Calculated properties

With SCAN+rVV10, we obtain for RhIn (space group P6$_3$/mmc) (cell parameters taken from PdIn) a mean density of states in a window of roughly ±0.2 eV centred on E$_F$ of 0.942 states/eV per atom. Calculations on MoPAs (space group Cmc21) (-0.75% biaxial strain in the (001) plane) with GGA-PBEsol yield a mean density of states in a window of roughly ±0.2 eV centred on E$_F$ of 0.167 states/eV per atom, a strain energy per atom of 1.868 meV atom⁻¹ and an average in-plane normal stress (+ tensile, − compressive) of -2.621 GPa. Calculations on pyrite PdSe$_2$ with GGA-PBEsol yield a cell length a of 6.151 Å, a mass density of 7.545 g cm⁻³, a mean nearest-neighbour (NN) spacing of 2.490 Å and an average bond length from Pd to its 6 closest atoms of 2.571 Å. Measurements on PdSe2 (distorted pyrite-type orthorhombic, Pbca) find a density of 6.77 g/cm³. Calculations on WCo3Al2 (space group P4/mmm) with GGA-PBEsol yield a ΔE$_f$ of -0.41 eV atom⁻¹. Calculations on Ca2Pt2Ga (space group Immm) (on the lattice of Ca2Pt2Sn) with PET-MAD-S 1.6 (machine-learned potential) yield a lowest zone-center optical phonon frequency (negative if imaginary) of 63.28 cm⁻¹. Calculations on SrPdCuGe2 (space group I-4m2, no. 119) with GGA-PBEsol yield a resistivity–mean free path product in the basal plane of 12.46 10⁻¹⁶ Ω m², a ρλ along the c-axis of 10.86 10⁻¹⁶ Ω m², a Poisson's ratio from the Hill-averaged bulk and shear moduli of 0.318, a polycrystalline P-wave velocity of 4.340 km/s, an aggregate shear-wave velocity V$_S$ of 2.242 km/s and a Debye temperature Θ$_D$ from the average sound velocity of 281.2 K. With r²SCAN, we obtain for B1 HfC (biaxial ε$_∥$ = +3%, (111) plane) a cell length a of 4.712 Å, a mass density of 12.11 g cm⁻³, a mean nearest-neighbour (NN) spacing of 2.356 Å, a shortest C nearest-neighbour distance of 2.356 Å, a longest C bond length in the first coordination shell of 2.356 Å and an out-of-plane strain ε$_⊥$ for the (111) orientation of -1.419 %. As measured, unstrained HfC (Fm-3m) has a = 4.64 Å. As measured, unstrained HfC (cubic, Fm-3m) has a density of 12.7 g/cm³. Calculations on Ag$_2$SrO$_2$ (space group C2/c) with r²SCAN (remark: doubtful) yield a one-third of the trace of the high-frequency dielectric tensor of 5.494 and a directionally averaged long-wavelength refractive index of 2.344. Calculations on FeCoAl$_2$ (space group Fm$\bar{3}$m) (at a pressure of 5 GPa) with BEEF-vdW yield a lowest zone-center optical phonon frequency (negative if imaginary) of 253.8 cm⁻¹. With r2SCAN+SOC, we obtain for Ba$_2$N$_2$I (space group C2/c) a mean density of states in a window of roughly ±0.2 eV centred on E$_F$ of 0.452 states/eV per atom. With r2SCAN+rVV10, we obtain for BaNi$_2$Si$_2$N (space group I4/mmm) a calculated electronic band gap of 0.00 eV. Calculations on LiTiNO (space group Pmmn) with r²SCAN yield a ΔE$_f$ of -2.29 eV atom⁻¹. With SevenNet-0 (machine-learned potential), we obtain for Mo$_2$IrZn (space group P4/mmm) a c$_{44}$ of 75.38 GPa and a Poisson's ratio from the Hill-averaged bulk and shear moduli of 0.413. Calculations on Ti$_5$Au (space group Cmmm) with HSE yield a ΔE$_f$ of -0.14 eV atom⁻¹. Calculations on CaTiIr (space group P4/nmm) with r²SCAN yield an ab-plane electron-phonon resistivity at 300 K of 72.55 micro-ohm cm, a 300 K lattice-scattering resistivity along c of 214.8 micro-ohm cm, an electron-phonon coupling strength λ of 0.732 and a 300 K electron mean free path of 1.856 nm. With SevenNet-0 (machine-learned potential), we obtain for VZn$_3$ (space group Fm$\bar{3}$m) (remark: without LO-TO splitting) a highest Γ-point phonon frequency of 176 cm⁻¹. Calculations on BaHN (space group I4mm) with GGA-PBEsol yield a Debye temperature Θ$_D$ from the average sound velocity of 254.1 K. Calculations on NiB (space group C2/m) with r²SCAN yield a volume of 8.7 Å^3/atom. In the lab, NiB (Cmcm) shows a volume of 8.02 Å³/atom (diffraction). Calculations on CdI2-type SnSe$_2$ (uniaxial [11$\bar{2}$0] strain of +4.5%) with LDA yield a strain energy per atom of 12.79 meV atom⁻¹ and a uniaxial stress σ (positive in tension) of 3.414 GPa. With MACE-MPA-0 (machine-learned potential), we obtain for ordered Cd$_{0.5}$Zn$_{0.5}$Se (space group Pmc2$_1$) (remark: without LO-TO splitting) a highest Γ-point phonon frequency of 196 cm⁻¹. With HSE, we obtain for RbOsF6 (space group R-3m) (on the lattice of CsOsF6) a calculated electronic band gap of 3.72 eV. Calculations on InSc$_2$AlSb$_4$ (space group R3m) with GGA-PBEsol yield a ΔE$_f$ of -0.22 eV atom⁻¹. With WC, we obtain for BaSrY$_4$O$_8$ (space group F$\bar{4}$3m) a conduction-band effective mass of 0.43 m_0. Calculations on ordered Sn$_{0.125}$Si$_{0.875}$ (space group Pmm2) with HSE yield a calculated minimum direct band gap of 0.960 eV.